Within r²SCAN, CuSe (space group F-43m, #216) is found to have an atomic volume of 20.1 A^3/atom. Measurements on CuSe (P63/mmc) find a volume of 19.31 Å³/atom (diffraction).